Calculated properties

MgCdGe2As4 (space group #82) (+1% uniaxial strain along [100]) was studied in hybrid DFT (HSE06), where its average volume per atom equals 25 Å3/atom. Y3Au2Ga (space group #123) was studied in DFT-PBEsol, where its average volume per atom equals 22 Å3/atom. TiIrPtNi (space group Pmmm) was studied in DFT (LDA), where its average volume per atom equals 13 Å3/atom. Within rVV10, PbS2 (space group R-3m) is found to have an average volume per atom of 24 Å3/atom. NiCu4 (space group #87) (-1.2% biaxial strain in the (001) plane) was studied in hybrid DFT (HSE06), where its average volume per atom equals 11 Å3/atom. NaK2TlBr4 (space group Cmmm) was studied in DFT-PBEsol, where its average volume per atom equals 33 Å3/atom. monoclinic NiTi (+2% uniaxial strain along [100]) was studied in DFT (r2SCAN), where its average volume per atom equals 14 Å3/atom. In experiments on unstrained NiTi (P21/m), the volume is 13.68 Å³/atom (diffraction). Mg4Te3Se (space group #221) was studied in DFT-PBEsol, where its average volume per atom equals 24 Å3/atom. Ni3PtAu4 (space group R-3m) was studied in DFT (r2SCAN), where its average volume per atom equals 15 Å3/atom. Hg3ZnSeTe3 (space group Pmm2) was studied in GAM, where its average volume per atom equals 36 Å3/atom. Within r2SCAN+D3(BJ), AgAlP2Se5S (space group #1) is found to have an average volume per atom of 23 Å3/atom. Within r2SCAN+rVV10, NaCoF6 (space group #148) is found to have an average volume per atom of 12 Å3/atom. RhPd3Zn4 (space group #123) was studied in DFT (r2SCAN), where its average volume per atom equals 14 Å3/atom. Within DFT (LDA), Cd2AsI (space group #122) is found to have an average volume per atom of 32 Å3/atom. Within hybrid DFT (HSE06), dilithium telluride (space group #194) is found to have an average volume per atom of 23 Å3/atom. In experiments on Li2Te (Fm-3m), the volume is 22.93 Å³/atom (diffraction). Within r2SCAN+D3(BJ), In3GaTeS3 (space group Pm) is found to have an average volume per atom of 25 Å3/atom. BaLaIr (space group #156) was studied in hybrid DFT (HSE06), where its average volume per atom equals 39 Å3/atom. CuHg2InTe4 (space group #8) was studied in MACE-MPA-0 (machine-learned potential), where its average volume per atom equals 34 Å3/atom. Within DFT (r2SCAN), MgPb5SSe5 (space group #10) (+3% biaxial strain in the (001) plane) is found to have an average volume per atom of 28 Å3/atom. Lu2SbTe (space group R3m) was studied in DFT-PBEsol, where its average volume per atom equals 27 Å3/atom. Within mBEEF, sphalerite zinc(II) selenide (+1.5% uniaxial strain along [110]) is found to have an average volume per atom of 23 Å3/atom. Experimentally, unstrained ZnSe (F-43m) has a volume of 22.55 Å³/atom (diffraction). Mg5S2SeTe2 (space group #160) was studied in PET-OMat-S (machine-learned potential), where its average volume per atom equals 28 Å3/atom. Mo2SeTe3 (space group #6) (+3% uniaxial strain along [100]) was studied in r2SCAN+D3(BJ), where its average volume per atom equals 25 Å3/atom. Mg3TlN (space group #221) was studied in DFT (LDA), where its average volume per atom equals 16 Å3/atom.